Calculations on CdIn4Sb4Se (R3m) with HSE06 yield a calculated bandgap energy of 0.27 eV.

With the study of doping limits (r2SCAN+rVV10, against HSE06's band edges), we obtain for Ag3AuTe2 (I4132) an n-type doping limit below the conduction band minimum of -0.02 eV.

Calculations on AgHg8Cd23Te32 (P-42m) with r2SCAN+rVV10 yield a theoretical density of 6.30 g/cc, an energy relative to competing phases of 12 meV atom⁻¹, a cohesion energy of 2.27 eV atom⁻¹ and a D(EF) of 0.19 per eV per atom.

With r2SCAN+rVV10, we obtain for Cu5Zn8 (I-43m) a formation energy from the elements of -0.13 eV atom⁻¹. As measured, it has a formation enthalpy of -158 kJ/mol (298 K).

Calculations on the Pt-Cu-Zn compound Pt3CuZn4 (I4/mmm) with r²SCAN yield a compression modulus of 179 GPa.

With HSE06, we obtain for Sr2MgZr3O9 (P4/mmm) a calculated bandgap energy of 3.54 eV.

Calculations on Cu2SnSe2S (Cmc2_1) with HSE06 yield a calculated bandgap energy of 0.43 eV.

With HSE06, we obtain for cesium uranium vanadium oxide (CsUVO6) (P2_1/c) a calculated Eg (direct) of 3.90 eV and a calculated Eg^SOC of 3.63 eV.

Calculations on the Th-Ga compound ThGa2 (I4_1/amd) with r²SCAN yield a formation energy from the elements of -0.74 eV atom⁻¹. Experiment gives ThGa2 (I41/amd) a formation enthalpy of -165.3 kJ/mol (298.15 K, high-temperature gallium solution calorimetry).

With r²SCAN, we obtain for an O_{i} center in yttrium hafnium nitride (Y2HfN3) (Immm) an E_bind (single O interstitial) of 2.01 eV, a change in cell volume induced by one extra oxygen atom of 14.5 Å3 and a change in total magnetization of the cell upon insertion of one O atom of 0.00 μ_B.

With PBEsol, we obtain for the (01-15) facet of yttrium cobalt silicide (Y2Co3Si) (R-3m) (treated as non-magnetic) a workfunction of 3.27 eV.

Calculations on zinc oxide (ZnO) (P4_2/mmc) with r²SCAN yield a net magnetic moment μ of 0.00 μ_B/atom. Experiment gives ZnO (P63mc) a saturation moment per atom of 0.0045 μB (298 K, defect-induced, 480 nm sputtered oxygen-tuned film; thicker films diamagnetic, SQUID magnetometry).

Calculations on the Ca-La-Ir compound Ca2LaIr (Pnma) with r²SCAN yield a theoretical density of 5.55 g/cc, an energy relative to competing phases of 19 meV atom⁻¹, a cohesion energy of 4.23 eV atom⁻¹ and a D(EF) of 0.58 per eV per atom.

Calculations on the (103) surface of MgSnP2 (I-42d) with r2SCAN+rVV10 yield a γ_surf of 0.97 J/m².

Calculations on the Sc-Ru-Sn compound Sc5Ru6Sn (Cmmm) with r²SCAN yield a theoretical density of 8.08 g/cc, an energy relative to competing phases of 7 meV atom⁻¹, a cohesion energy of 5.64 eV atom⁻¹ and a D(EF) of 0.74 per eV per atom.

With r²SCAN, we obtain for Nb4FeP (I422) a formation energy from the elements of -0.49 eV atom⁻¹.

With r²SCAN, we obtain for a neutral v_{N} center in lithium zirconium nitride (LiZr2N3) (Cmcm) a net moment change per monovacancy (ΔM_vac) of 0.00 μ_B.

With r²SCAN, we obtain for the Os-Ir-Al compound OsIrAl2 (Fm-3m) a net magnetic moment μ of 0.00 μ_B/atom.

With r²SCAN, we obtain for C14 TiFe2 a net magnetic moment μ of 1.14 μ_B/atom.

Calculations on gadolinium osmium boride (Gd2Os3B5) (C2) with r²SCAN (remark: the magnetic order is undecided) yield a site magnetic moment (max.) of 7.02 μ_B, a volume magnetization μ0M of 0.00 T, a Fermi-level spin polarization magnitude of 0.00 % and a lowest energy among non-FM spin configurations, referenced to FM of -3 meV per magnetic atom.

Calculations on aluminum chromium tin oxide (Al16CrSn7O32) (Cm) with r²SCAN yield a rigidity modulus of 39 GPa and an E-modulus of 100 GPa.

Calculations on the (0 0 1) facet of ThCr2Si2-type SrCo2Si2 (I4/mmm) with RPBE yield an adsorption energy of atomic chlorine at the GGA-RPBE level of -2.456 eV.

Calculations on neodymium titanium tin oxide (Nd4Ti3SnO14) (R-3m) with an optimally tuned hybrid (PBE-based) (remark: 4f levels left out) yield an excess of the minimum direct energy gap over Eg as predicted by the optimally tuned hybrid of 0.00 eV, a tuned fraction of short-range exact exchange of 21.8 % and a ⟨r²⟩ − ⟨r⟩² of the Wannier function used for tuning of 1.32 Å².

With r2SCAN+rVV10, we obtain for strontium scandium oxide (Sr3Sc2O6) (I4/mmm) a compression modulus of 116 GPa.